YBiO2F2 (P-4m2)
functional: vdW-DF2
computed largest energy gap near the Fermi level: 2.313 eV
computed E_gap (HOMO-LUMO): 2.313 eV

MgIn2SnAs4 (I-42m), Bi substituting for Mg, 1 in 5
functional: PBEsol
computed largest energy gap near the Fermi level: 0.284 eV
computed E_gap (HOMO-LUMO): 0.000 eV

mullite-type Bi2Fe4O9, arsenic atom occupying a bismuth lattice site, on 1 of 4 sublattice sites
functional: HSE06
remark: not the ground state
computed largest energy gap near the Fermi level: 2.736 eV
computed E_gap (HOMO-LUMO): 2.736 eV
total spin magnetic moment of the cell: 40 μB
maximum atom-resolved spin moment: 4.257 μB
experimental value: undoped Bi2Fe4O9 (Pbam): band gap = 2.1 eV (approximate value)

orthorhombic Mg2Cd3S4Se (Imm2, orthorhombic), phosphorus atom occupying a sulfur lattice site (site 2 of 4), on 1 of 20 sublattice sites
functional: vdW-DF-cx
computed largest energy gap near the Fermi level: 1.402 eV
computed E_gap (HOMO-LUMO): 0.130 eV

rhombohedral YSc2AlN4 (R-3m, rhombohedral), neutral aluminum-on-yttrium antisite defect, calculated in a cell of 32 atoms
functional: ωB97X
computed largest energy gap near the Fermi level: 5.975 eV
computed E_gap (HOMO-LUMO): 5.975 eV

Cs4TeHI (I4mm), neutral Cs vacancy (next to 2 H), 35-atom cell
functional: DD-RSH-CAM
remark: doubtful: the k-mesh, or the interpolation on it, may be too coarse
computed largest energy gap near the Fermi level: 2.946 eV

monoclinic Cu2HgGeS3Se (Cm, monoclinic)
functional: HSEsol
computed largest energy gap near the Fermi level: 0.950 eV
computed E_gap (HOMO-LUMO): 0.950 eV

tetragonal Ba3Tb2O5Cl2 (I4/mmm, tetragonal)
functional: HISS
remark: doubtful
computed largest energy gap near the Fermi level: 4.791 eV

AlAs (P42/mnm), Sn substituting for As, 1 in 16
functional: vdW-DF2
computed largest energy gap near the Fermi level: 0.901 eV
computed E_gap (HOMO-LUMO): 0.000 eV
experimental value: undoped AlAs (cubic, F-43m): band gap = 2.16 eV (indirect)

MgB7 (Imma), Sn substituting for B (site 5 of 5), 1 in 56
functional: LDA
computed largest energy gap near the Fermi level: 0.938 eV
computed E_gap (HOMO-LUMO): 0.000 eV
experimental value: undoped MgB7 (Imma): band gap = 1.9 eV (single crystal, UV-vis spectroscopy)

BaH4O2Br2 (C2/c)
functional: PBE0
computed largest energy gap near the Fermi level: 6.348 eV
computed E_gap (HOMO-LUMO): 6.348 eV

rock-salt PbSe, sodium atom occupying a lead lattice site, on 1 of 16 sublattice sites
functional: r2SCAN
computed largest energy gap near the Fermi level: 0.577 eV
computed E_gap (HOMO-LUMO): 0.000 eV
experimental value: undoped PbSe (cubic, Fm-3m): band gap = 0.27 eV (300 K)

Zn6S5Se (P31m), neutral S vacancy (site 2 of 2), 36-atom cell
functional: sX-LDA
computed largest energy gap near the Fermi level: 2.668 eV
computed E_gap (HOMO-LUMO): 2.668 eV

Ge6STe5 (P1)
functional: r2SCAN
computed largest energy gap near the Fermi level: 0.382 eV
computed E_gap (HOMO-LUMO): 0.382 eV

alpha-AgGaO2, vanadium atom occupying a silver lattice site, on 1 of 7 sublattice sites
functional: SCAN+rVV10
computed largest energy gap near the Fermi level: 0.529 eV
computed E_gap (HOMO-LUMO): 0.000 eV
experimental value: undoped AgGaO2 (α, delafossite, R-3m): band gap = 2.38 eV

orthorhombic BaAg2GeSe4 (I222, orthorhombic)
functional: DD-RSH-CAM
computed largest energy gap near the Fermi level: 1.390 eV
computed E_gap (HOMO-LUMO): 1.390 eV
experimental value: band gap = 1.57 eV (orthorhombic)

In2Ga4As5Sb (C2), Te substituting for As (site 1 of 3), 1 in 10
functional: HSE06
computed largest energy gap near the Fermi level: 0.552 eV
computed E_gap (HOMO-LUMO): 0.000 eV

Ga8Te4Se3S (P1), I substituting for Se (site 2 of 3), 1 in 6
functional: HSE06+D3(BJ)
computed largest energy gap near the Fermi level: 0.544 eV
computed E_gap (HOMO-LUMO): 0.000 eV

trigonal TiPtS3Se (P3m1, trigonal)
functional: HSE06+D3(BJ)
computed largest energy gap near the Fermi level: 0.234 eV
computed E_gap (HOMO-LUMO): 0.234 eV

monoclinic ordered Ga0.2Al0.8N (Cm, monoclinic), neutral gallium-site vacancy, calculated in a cell of 50 atoms
functional: r2SCAN50
remark: doubtful
computed largest energy gap near the Fermi level: 3.615 eV

monoclinic B6P3AsSb2 (Cm, monoclinic), selenium atom occupying an antimony lattice site (site 2 of 2), on 1 of 12 sublattice sites
functional: HSE06
computed largest energy gap near the Fermi level: 0.473 eV
computed E_gap (HOMO-LUMO): 0.000 eV

orthorhombic BaY2O4 (Cmcm, orthorhombic), chlorine atom occupying an oxygen lattice site (next to 2 Y), on 1 of 16 sublattice sites
functional: r2SCAN
computed largest energy gap near the Fermi level: 3.318 eV
computed E_gap (HOMO-LUMO): 0.000 eV

rhombohedral BaB2GeO6 (R-3, rhombohedral), aluminum atom occupying a boron lattice site, with 12.5% aluminum
functional: HSE12
computed largest energy gap near the Fermi level: 6.466 eV
computed E_gap (HOMO-LUMO): 6.466 eV

cubic Fr2ScTlBr6 (Fm-3m, cubic)
functional: PBEsol
computed largest energy gap near the Fermi level: 2.842 eV
computed E_gap (HOMO-LUMO): 2.842 eV